DFT-PBEsol predicts that Y2C (space group R-3m) (+4.5% biaxial strain in the (0001) plane) (remark: doubtful) has an intrinsic resistivity at 300 K of 87.8 uOhm cm. When unstrained Y2C (R-3m) is measured, the resistivity is 217 μΩ cm (polycrystal, 300 K).
DFT-PBEsol predicts that hexagonal TiNbN2 (space group P-6m2) (in the unit cell of TiMoN2) has an intrinsic resistivity at 300 K of 26.6 uOhm cm.